DFT results

* tetragonal CeRu₂Si₂ in I4/mmm, tetragonal, (001) biaxial strain, ε∥ = -1.5%, ε⊥ = 0: RPBE density of states within about 0.2 eV of the Fermi level 1.101 states/eV per atom
* Co2PdNi2 in R-3m: MACE-MPA-0 (machine-learned potential) volume 12.0 Å³/atom
* SnTe2, sheet: r2SCAN (remark: without LO-TO splitting) highest zone-center phonon 198 cm-1
* Ca3SSe2 in P3m1: PET-MAD-S 1.6+D3(BJ) (machine-learned potential) shear modulus (Hill average) 34.46 GPa, Young's modulus (Hill average) 85.04 GPa, highest zone-centre vibration of the computed cell 329.9 cm⁻¹, energy relative to the P-6m2 order with 38% unlike pairs -4.348 meV/atom
* monoclinic ordered Sc₀.₈Al₀.₂N in C2/m, monoclinic, (010) biaxial strain, ε∥ = +3%, ε⊥ = 0: PBE mean distance to the nearest neighbour 2.222 Å, shortest distance from Al to its first shell of neighbours 2.175 Å, longest distance from Al to its first shell of neighbours 2.257 Å
* GaS, sheet: PBEsol (remark: doubtful) hole mass (harmonic mean over directions) 3.419 m_e
* tetragonal LuAu₂ in I4/mmm, tetragonal: PBE volume 20.3 Å³/atom
* monoclinic ordered WReSe₀.₅Te₃.₅ in Pm, monoclinic: LDA calculated band gap 0.00 eV
* β-pyrochlore RbOs₂O₆, (001) biaxial strain, ε = -0.75%: PBEsol density 7.210 g/cm³, mean distance to the nearest neighbour 2.041 Å, shortest distance from O to its first shell of neighbours 1.903 Å, longest distance from O to its first shell of neighbours 1.911 Å, strain normal to the (001) plane 0.613 %
* TaRe in Cmmm, +1% uniaxial strain along [010], other dimensions held: PET-OMat-S (machine-learned potential) lowest optical phonon at the zone centre (negative if imaginary) 132.2 cm⁻¹
* tetragonal silver iodide in P4/nmm, tetragonal, (001) biaxial strain, ε = -1.5%: PBE+D3(BJ) lowest optical phonon at the zone centre (negative if imaginary) 44.28 cm⁻¹
* hexagonal NaNbO₂ in P6₃/mmc, hexagonal: GW (G₀W₀@PBE) calculated smallest direct gap 2.428 eV
* Au2Zn in Fd-3m, on the lattice of Au2Pb: WC density of states within about 0.2 eV of the Fermi level 0.311 states/eV per atom
* trigonal Al₃As₂Sb in P3m1, trigonal, (0001) biaxial strain, ε = +0.5%: r2SCAN volume 25.2 Å³/atom
* cubic Sr₂TiFeO₆ in Fm3̄m, cubic: PBEsol density of states within about 0.2 eV of the Fermi level 0.312 states/eV per atom, spin polarisation near the Fermi level -99.63 %, largest spin moment on one atom 1.528 μB
* rhombohedral GeSi₂C₂ in R3m, rhombohedral: GFN1-xTB (tight binding) (remark: doubtful: it relaxed to a cell whose proportions differ from the given one's by over 8%) density of states within about 0.2 eV of the Fermi level 0.335 states/eV per atom
* double perovskite barium iron molybdate in Fm3̄m, cubic, -0.75% uniaxial strain parallel to [111]: LDA+U density of states within about 0.2 eV of the Fermi level 0.174 states/eV per atom, spin polarisation near the Fermi level -98.58 %, largest spin moment on one atom 3.964 μB [measured: Ba2FeMoO6 (Fm-3m): ordered moment 4.1 μB (for Fe, give or take 0.1, at 10 K, by neutron diffraction, on a powder)]
* tetragonal CsKMgSe₂ in P4̄m2, tetragonal, in the unit cell of CsKMgTe₂: PBEsol+SOC electron effective mass 0.26 m_e
* ordered W₀.₅Mo₀.₅Se₀.₅STe₀.₅, 2D sheet, uniaxially strained by +1.6% along a shortest lattice vector: rSCAN (remark: doubtful) ionization potential 6.13 eV
* monoclinic Li₂CoGeO₄ in P2/m, monoclinic, -1% uniaxial strain parallel to [010]: rigid-ion Morse (force field) energy relative to the unstrained cell 0.848 meV/atom, uniaxial stress, positive in tension -3.077 GPa
* orthorhombic Ag₇In₅ in Imm2, orthorhombic, +1.6% uniaxial strain parallel to [100]: PET-OMat-S (machine-learned potential) energy relative to the unstrained cell 0.525 meV/atom, uniaxial stress, positive in tension 0.487 GPa
* In5GaSb3As3 in Cm: PBEsol density 5.638 g/cm³, mean distance to the nearest neighbour 2.650 Å, lattice constant a 14.56 Å, lattice constant b 4.412 Å, lattice constant c 12.49 Å, β of the conventional cell 115.1 °
* hexagonal HfAl in P6̄m2, hexagonal, +2% uniaxial strain parallel to [11̄00]: PBE density of states within about 0.2 eV of the Fermi level 1.105 states/eV per atom, mean Fermi velocity 3.736 10⁵ m/s, energy relative to the unstrained cell 1.864 meV/atom, uniaxial stress, positive in tension 1.640 GPa
* cubic STO, +2.4% [110] uniaxial strain, lateral dimensions fixed: PBE electron effective mass 0.59 m_e [measured: SrTiO3 (Pm-3m): electron mass 1.5 mₑ (a cyclotron mass, at a low temperature, by quantum oscillations, on electron-doped single crystals)]
* wurtzite gallium arsenide: r2SCAN volume 22.9 Å³/atom [measured: GaAs (F-43m): volume 22.59 Å³/atom (diffraction)]
* orthorhombic In₂AlAsSb₂ in Imm2, orthorhombic, (001) biaxial strain, ε = -1.5%: LDA lowest optical phonon at the zone centre (negative if imaginary) 36.13 cm⁻¹
* tantalum disulfide (TaS₂), 2D sheet: PBEsol lowest optical phonon at the zone centre (negative if imaginary) 226.5 cm⁻¹
* orthorhombic IrCoNi₂Al₄ in Pmmm, orthorhombic: PET-OMat-S (machine-learned potential) lowest optical phonon at the zone centre (negative if imaginary) 127.2 cm⁻¹
* LaLuScAlO6 in R3: MACE-MPA-0 (machine-learned potential) (remark: without LO-TO splitting) highest zone-center phonon 642 cm-1
* alpha-quartz silica in P3₂21, trigonal, (0001) biaxial strain, ε = +1%: Vashishta (force field) energy relative to the unstrained cell 0.584 meV/atom, mean in-plane stress, positive in tension 0.731 GPa
* 6H-silicon carbide in P6₃mc, hexagonal: GFN1-xTB (tight binding) energy relative to the P63/mmc structure -415.4 meV/atom
* rock-salt LaAs in Fm-3m: PBE+D3(BJ) calculated band gap 0.00 eV